First-principles data

| formula | symmetry | system | method | remark | result | experiment |
|---|---|---|---|---|---|---|
| Zn3Ta2O8 | C2/c | S dopant on an O site (site 4 of 4), 1-in-16 replacement | mBEEF | doubtful: it includes the strain energy of another functional's geometry | ΔE_sub 3.06 eV | - |
| Hg2SeTe | P-4m2 | (100) surface, 6.7 Å film | DFT (PBEsol) | - | EA 4.43 eV | - |
| hexagonal tantalum diboride | - | - | MS-PBEl | - | volume per atom 9.1 A^3/atom | volume = 8.90 Å³/atom (diffraction) |
| Li7TaO6 | R3 | Zn substituting for Li (site 2 of 3), 1 in 14 | HSE06 hybrid DFT | - | ΔE_sub 4.04 eV | - |
| Mg2Lu Laves phase | - | (10-10)-oriented surface, film 5.1 angstroms in thickness | r2SCAN meta-GGA | - | workfunction 3.54 eV | - |
| SrAg4Zn | P3m1 | Ca substituting for Sr, 1 in 9 | r2SCAN meta-GGA | - | unit-cell edge length a 5.734 Å; c-axis lattice parameter 4.418 Å; mean dopant–neighbour distance over the 18 closest atoms 3.487 Å; volume change per atom -0.457 % | - |
| FeNi5 | P4/mmm | - | DFT-LDA | - | magnetic moment per atom 0.96 Bohr magnetons per atom | - |
| TiHf4NbC6 | P3m1 | N substituting for C (site 1 of 6), 1 in 24 | r²SCAN-L | doubtful: it includes the strain energy of another functional's geometry | ΔE_sub -2.22 eV | - |
| Sr4Mg5La | P4/mmm | - | vdW-DF | - | calculated band gap 0.00 eV | - |
| V2MnBr6 | C2/m | - | HSE06 hybrid DFT | not the ground state; doubtful | average electron effective mass 1.13 mₑ | - |
| FeCo4 | P-3m1 | - | r2SCAN meta-GGA | - | magnetic moment per atom 1.97 Bohr magnetons per atom | Fe0.2Co0.8 (alloy): saturation moment per atom = 1.95 μB |
| BaCa2LaNi | P4/mmm | neutral Ni vacancy, 30-atom simulation cell, with respect to the elemental phases | r²SCAN-L | doubtful: it includes the strain energy of another functional's geometry | defect formation energy 0.59 eV | - |
| YPt3As | I4mm | (100)-oriented surface, film 4.0 angstroms in thickness | HISS | - | calculated band gap 0.00 eV | - |
| MgSn3Zn2O6 | Cm | neutral Mg-on-Zn antisite (site 1 of 2), 24-atom simulation cell, with respect to the elemental phases | r²SCAN+D3(BJ)-ATM | - | defect formation energy -2.32 eV | - |
| LuPb2 | I4/mmm | (101)-oriented surface, film 7.3 angstroms in thickness | HSE06 hybrid DFT | - | calculated band gap 0.00 eV | - |
| PdNi | C2/m | - | r2SCAN meta-GGA | - | calculated band gap 0.00 eV | - |
| RbAg3Te2 | C2/m | - | DFT (PBEsol) | - | isotropic shear modulus μ (Hill approximation) 7.93 GPa; VRH-averaged elastic modulus E 19.83 GPa; Hill-averaged Poisson ratio 0.249; longitudinal acoustic velocity (polycrystalline average) 2.107 km/s; polycrystalline shear wave velocity 1.217 km/s; Debye temperature (elastic) 123.8 K | - |
| La2NTe | Cccm | neutral N self-interstitial, simulation box of 32 atoms | r2SCAN meta-GGA | - | DOS within ~0.4 eV of E_F 0.407 states/eV per atom | - |
| In2STe2 | Imm2 | (100)-oriented surface, film 4.4 angstroms in thickness | r2SCAN meta-GGA | - | valence band maximum below the vacuum level 5.78 eV | - |
| Ru4Ir | R-3m | (10-11)-oriented surface, film 6.9 angstroms in thickness | DFT (PBEsol) | - | γ_surf 3.37 J m⁻² | - |
| LaFe3Ge2 | P6_3/mmc | neutral interstitial N atom, 36-atom simulation cell, with respect to the elemental phases | SevenNet-0 (machine-learned potential) | - | defect formation energy -0.54 eV | - |
| Nb5V | C2/m | - | r2SCAN meta-GGA | - | unit-cell edge length a 10.28 Å; cell length b 3.260 Å; c-axis lattice parameter 6.506 Å; theoretical density 8.261 g/cc; average nearest-neighbour interatomic distance 2.784 Å; lattice angle β of the conventional cell 108.1 degrees | - |
| Ta5WAu2 | P-4m2 | - | HSE06 hybrid DFT | - | DOS within ~0.4 eV of E_F 0.897 states/eV per atom | - |
| vanadia | P2_1/c | free-standing 2D crystal, 2-layer-thick film | HSE06+D3(BJ) | - | calculated band gap 3.97 eV | bulk V2O5 (Pmmn): band gap = 2.34 eV |
| MoRuNi | P21/m | (010) surface, 6.3 Å film | r2SCAN meta-GGA | - | γ_surf 2.67 J m⁻² | - |
| Ga4Si2TeSe | I-4 | - | GLLB-SC | - | average electron effective mass 0.19 mₑ | - |
| Ba2LaFeO6 | Fm-3m | - | WC | not the ground state | maximum site-projected spin moment 2.385 μ_B | - |
| VPt3S3Se5 | Cm | sheet, 1 layer | r2SCAN meta-GGA | - | calculated band gap 0.42 eV | - |
| Ti2TaAlC2 | P-3m1 | N substituting for C (next to 3 Ta and 3 Ti), 1 in 16 | r²SCAN+SOC | - | DOS within ~0.4 eV of E_F 0.321 states/eV per atom | - |
| NaO3Cl | P2_13 | Li dopant on a Na site, 1-in-8 replacement | SevenNet-0 (machine-learned potential) | - | ΔE_sub 0.14 eV | - |
| YScIr6B | F-43m | - | PET-OMat-S (machine-learned potential) | - | heat of formation -0.69 eV atom⁻¹ | - |
| Ti6PdSb | Pm-3 | Mg dopant on a Ti site, dopant: Mg, 16.7% | r²SCAN+SOC | - | DOS within ~0.4 eV of E_F 0.983 states/eV per atom | - |